Simulation summary

Formula & Space group & Case & Functional & Result & measured \\
\hline
intermetallic Pd7Zn8 & Immm, orthorhombic & - & r²SCAN & magnetization M 0.00 Bohr magnetons per atom & - \\
BiCuO2 (bismuth copper oxide) & P2_1/c, monoclinic & without spin polarization & r2SCAN+U & volume 15.8 Å^3/atom & - \\
ZrW2N4 (zirconium tungsten nitride) & Pbcn, orthorhombic & temperature: 300 & r²SCAN & κL,c(300 K) from DFT (r2SCAN) + phonon BTE 35.39 W/m·K & - \\
Ba2CdTe4 (barium cadmium telluride) & Pc, monoclinic & (101) surface plane & r2SCAN+rVV10 & surface formation energy 0.49 J/m^2 & - \\
TiNb4O5 & P4/mmm & - & r²SCAN & volumetric mass density 6.78 g/cc; decomposition energy ΔEd (compound minus competing phases) 16 meV per atom; cohesive energy Ec 6.79 eV atom⁻¹; total DOS at the Fermi energy 0.31 per eV per atom & - \\
C1 S2 Sc1 Y2 & P6_3/mmc, hexagonal & - & PBEsol & volume 18.0 Å^3/atom & - \\
stishovite (silica) & P4_2/mnm, tetragonal & - & r²SCAN & shear elastic modulus 226 GPa; E 546 GPa & shear modulus 220 GPa (ultrasonic sound velocities), Young's modulus 536.2 GPa (stishovite) \\
Cr1 Li1 O6 Te2 & I-42d, tetragonal & - & r2SCAN+U & magnetization M 0.30 Bohr magnetons per atom & - \\
PbLa2S4 & I-42d & (100) surface & r²SCAN & surface formation energy 0.49 J/m^2 & - \\
Ba4 Ca1 O12 Sb3 & Im-3m, cubic & - & r²SCAN & minimum ħω_p over polarizations 2.09 eV; median-to-maximum ratio of the plasma frequencies along the three principal axes 1; solar absorptance of a flat surface 83 %; visible light transmittance of a film 200 nm thick 65 %; plasmonic quality factor −ε1/ε2 at 555 nm 0.00; reflectivity R(λ = 555 nm) 9 % & - \\
NaGa4F12 & Im-3 & - & r²SCAN & magnetization M 0.00 Bohr magnetons per atom & - \\
NaPtAlO4 (sodium platinum aluminum oxide) & Imma, orthorhombic & - & r²SCAN & volume 11.1 Å^3/atom & - \\